Calculated properties

- MgCdSnSeS2 [#8]: PET-OMat-S (machine-learned potential) transverse acoustic velocity v_T in polycrystalline form 2.300 km/s, elastic Debye temperature θ_D 271.5 K
- NaCdPO4 [I-4], -3% biaxial strain in the (100) plane: r²SCAN strain energy 6.390 meV per atom, direction-averaged in-plane stress σ_ip (positive for tension) -2.280 GPa
- MgBe3Se4 [#215]: r²SCAN m_e* 0.40 m0
- MgAu2Sn [#6]: revTPSS (remark: doubtful: it includes the strain energy of another functional's geometry) E_form -0.3 eV atom⁻¹
- AgCuSb [F-43m], -1.5% biaxial strain in the (001) plane: r²SCAN (remark: without LO-TO splitting) highest phonon wavenumber at q = 0 (without LO–TO splitting) 182 cm-1
- 1T-ZrTe2 [P-3m1], +4.5% uniaxial strain along [1-100]: LDA lowest zone-centre optic mode frequency (negative when imaginary) 102.9 cm-1
- TlSbF4 [#5]: r²SCAN mean bond length between the Sb site and its 4 nearest neighbours 2.016 angstrom
- Mg2Cu3S4Te [R3m], +3% uniaxial strain along [0001], other dimensions held: r²SCAN lowest zone-centre optic mode frequency (negative when imaginary) 23.46 cm-1
- CsK2I3 [#164]: optB88-vdW volume per atom 47 A^3/atom
- ZrTiPbN2 [#63], keeping the ZrTiPbO2 lattice: PBEsol (remark: without LO-TO splitting) highest phonon wavenumber at q = 0 (without LO–TO splitting) 820 cm-1
- r-BN, -1% strain applied along the [11-20] axis: LDA volume per atom 8 A^3/atom [lab value: unstrained BN (F-43m): volume = 5.91 Å³/atom (diffraction)]
- NaLaHf2O6 [#146]: rev-vdW-DF2 volume per atom 13 A^3/atom
- RbCu3SSe [#156]: WC volume per atom 24 A^3/atom
- RuCd2 [#140], keeping the RuSn2 lattice: r²SCAN product of resistivity and electron mean free path in the ab plane 10.19 10⁻¹⁶ Ω m², ρλ product along [001] 13.82 10⁻¹⁶ Ω m²
- Ba2Y2AsP [#74]: HSE03 calculated band gap 0.0 eV
- Cd2GaBiO6 [#146], keeping the Cd2AlBiO6 lattice: r²SCAN calculated direct band gap 0.773 eV
- ScInAlN3 [#164]: PBEsol static dielectric constant ε_0 34
- KTaF6 [#225]: r²SCAN (remark: doubtful) m_e* 7.93 m0
- NbPdS2 [R-3m]: PET-OMat-S (machine-learned potential) E_form -0.7 eV atom⁻¹
- Zn6SnO8 [#225]: SevenNet-l3i5 (machine-learned potential) (remark: without LO-TO splitting) highest phonon wavenumber at q = 0 (without LO–TO splitting) 543 cm-1
- Y2NiAg [Amm2], +2.25% shear strain between [001] and [100]: MACE-MPA-0 (machine-learned potential) (remark: without LO-TO splitting) highest phonon wavenumber at q = 0 (without LO–TO splitting) 167 cm-1
- Pd2SO [#69]: PET-OMAD-S (machine-learned potential) transverse acoustic velocity v_T in polycrystalline form 1.734 km/s, elastic Debye temperature θ_D 237.2 K
- La2Rh4NiPtB2 [#139]: PBEsol E_form -0.7 eV atom⁻¹
- YAlSi2 [#164]: HSE06 calculated band gap 0.0 eV